[DFT-PBEsol] SiPdGe (space group P31m, no. 157): density of states within about 0.2 eV of the Fermi level = 0.382 states/eV per atom
[DFT-PBE] TaMoCo₃Ni₃ (space group Pm, no. 6), (001)-plane biaxial strain: -1.5%: density of states within about 0.2 eV of the Fermi level = 0.664 states/eV per atom, energy relative to the unstrained cell = 7.794 meV/atom, mean in-plane stress, positive in tension = -7.066 GPa
[DFT-r2SCAN] Cu3Au-type TiPt₃, at the lattice parameters of VPt₃: density of states within about 0.2 eV of the Fermi level = 0.349 states/eV per atom, mean Fermi velocity = 2.885 10⁵ m/s, shear modulus (Hill average) = 126.7 GPa, Young's modulus (Hill average) = 330.5 GPa, elastic constant C11 = 402.5 GPa, elastic constant C12 = 220.5 GPa
[PW91] BiNbSe₄ (space group Cmmm, no. 65) (remark: doubtful): density of states within about 0.2 eV of the Fermi level = 0.274 states/eV per atom
[LDA (VWN)] RuAl3 (space group R-3m): density of states within about 0.2 eV of the Fermi level = 0.468 states/eV per atom, mean Fermi velocity = 7.269 10⁵ m/s
[rev-vdW-DF2] HgSiSb₂ (space group P4/mmm, no. 123): density of states within about 0.2 eV of the Fermi level = 0.417 states/eV per atom, mean Fermi velocity = 9.360 10⁵ m/s
[DFT-r2SCAN] hexagonal close-packed Tm, (0001)-plane biaxial strain: +3%: density of states within about 0.2 eV of the Fermi level = 3.315 states/eV per atom, mean Fermi velocity = 1.267 10⁵ m/s, spin polarisation near the Fermi level = -54.16 %, largest spin moment on one atom = 1.600 μB; vs measured: unstrained Tm (hexagonal, P63/mmc): ordered moment 7 μB (for Tm, neutron diffraction)
[optB88-vdW] SnSi₇ (space group P3m1, no. 156), (0001)-plane biaxial strain: +2%: density of states within about 0.2 eV of the Fermi level = 0.072 states/eV per atom
[AM05] MnP-type NiSi: density of states within about 0.2 eV of the Fermi level = 0.241 states/eV per atom
[DFT-PBE] PtPdSi₂ (space group Pmn2₁, no. 31), uniaxially strained by -1.5% along [010]: density of states within about 0.2 eV of the Fermi level = 0.238 states/eV per atom
[DFT (LDA)] TaNbWC₃ (space group P3m1, no. 156) (remark: doubtful: the k-mesh, or the interpolation on it, may be too coarse): density of states within about 0.2 eV of the Fermi level = 0.385 states/eV per atom
[DFT-PBEsol] Hf₂Ti₂CN₃ (space group R-3m, no. 166): density of states within about 0.2 eV of the Fermi level = 0.310 states/eV per atom
[LDA (VWN)] CsCl-type YCu, at the lattice parameters of YZn: density of states within about 0.2 eV of the Fermi level = 0.616 states/eV per atom, mean Fermi velocity = 5.566 10⁵ m/s
[DFT-PBEsol] Fe5Co2MnNi2 (space group P4/mmm): density of states within about 0.2 eV of the Fermi level = 1.233 states/eV per atom, spin polarisation near the Fermi level = -43.29 %, largest spin moment on one atom = 2.682 μB
[DFT-PBE] YNi₂Si₂ (space group I4/mmm, no. 139), at 8 GPa: density of states within about 0.2 eV of the Fermi level = 0.589 states/eV per atom
[DFT-PBEsol] PtFeNi₆ (space group Fm-3m, no. 225), under biaxial strain of +1.5% in the (001) plane, other dimensions fixed: density of states within about 0.2 eV of the Fermi level = 1.179 states/eV per atom, spin polarisation near the Fermi level = -69.28 %, largest spin moment on one atom = 2.995 μB, mean in-plane stress, positive in tension = 7.016 GPa
[DFT-PBE] HfTiN₂ (space group Pmmn, no. 59), under biaxial strain of +1.5% in the (001) plane, other dimensions fixed: density of states within about 0.2 eV of the Fermi level = 0.388 states/eV per atom, energy relative to the unstrained cell = 9.148 meV/atom, mean in-plane stress, positive in tension = 8.926 GPa
[rev-vdW-DF2] GeSi4C4Sn (space group R3m): density of states within about 0.2 eV of the Fermi level = 0.163 states/eV per atom
[DFT-r2SCAN] Ta2MoVC4 (space group R-3m), +0.5% biaxial strain in the (0001) plane: density of states within about 0.2 eV of the Fermi level = 0.341 states/eV per atom
[DFT-r2SCAN] Te (space group Pm-3m, no. 221), -3% uniaxial deformation along [110], cell otherwise fixed: density of states within about 0.2 eV of the Fermi level = 0.536 states/eV per atom, mean Fermi velocity = 15.89 10⁵ m/s, uniaxial stress, positive in tension = -2.328 GPa
[DFT-PBEsol] BaSrCd₄Sb₄ (space group P2/m, no. 10): density of states within about 0.2 eV of the Fermi level = 0.038 states/eV per atom
[DFT (LDA)] Cr₄AlPbC₂ (space group P-6m2, no. 187): density of states within about 0.2 eV of the Fermi level = 0.927 states/eV per atom, spin polarisation near the Fermi level = 6.37 %, largest spin moment on one atom = 0.990 μB
[PBE+D3(BJ)] MgCu2 (space group P6/mmm), on the lattice of LaCu2: density of states within about 0.2 eV of the Fermi level = 0.370 states/eV per atom, mean Fermi velocity = 9.621 10⁵ m/s
[DFT-r2SCAN] HfTi₃ (space group Imm2, no. 44), +2.4% uniaxial deformation along [100], cell otherwise fixed: density of states within about 0.2 eV of the Fermi level = 0.935 states/eV per atom, mean Fermi velocity = 3.001 10⁵ m/s
[DFT-r2SCAN] RuCoNiSi₆ (space group P3m1, no. 156), at 1.5 GPa: density of states within about 0.2 eV of the Fermi level = 0.306 states/eV per atom
[DFT-PBEsol] NiAs-type CrSe (space group P6₃/mmc, no. 194) (remark: not the ground state): density of states within about 0.2 eV of the Fermi level = 0.750 states/eV per atom, mean Fermi velocity = 3.537 10⁵ m/s, spin polarisation near the Fermi level = 44.10 %, largest spin moment on one atom = 3.255 μB; vs measured: ordered moment 2.9 μB (powder, for Cr, in the basal plane, neutron diffraction)
[DFT-PBE] Ti2Ru4RhAl3 (space group P4mm) (remark: doubtful: the k-mesh, or the interpolation on it, may be too coarse): density of states within about 0.2 eV of the Fermi level = 0.473 states/eV per atom
[DFT (LDA)] ZrNiSi2 (space group Pmn21), -1% biaxial strain in the (001) plane: density of states within about 0.2 eV of the Fermi level = 0.296 states/eV per atom
[DFT-PBE] Pt₂ZnAg (space group P4/mmm, no. 123), (001)-plane biaxial strain: -2% (remark: doubtful): density of states within about 0.2 eV of the Fermi level = 0.526 states/eV per atom, mean Fermi velocity = 5.174 10⁵ m/s, energy relative to the unstrained cell = 7.874 meV/atom
[PBE+D3(BJ)] Cu2ZnSnO4 (space group P4mm), at 4 GPa: density of states within about 0.2 eV of the Fermi level = 0.347 states/eV per atom
[DFT-PBEsol] EuCaTi₂O₆ (space group P4/mmm, no. 123), at the lattice parameters of EuSrTi₂O₆ (remark: doubtful): density of states within about 0.2 eV of the Fermi level = 0.608 states/eV per atom, spin polarisation near the Fermi level = 71.03 %
[DFT-PBEsol] rock-salt ScP (space group Fm-3m): density of states within about 0.2 eV of the Fermi level = 0.133 states/eV per atom, Drude plasma energy (mean over directions) = 3.251 eV, resistivity times mean free path, ρλ (mean over directions) = 34.96 10⁻¹⁶ Ω m²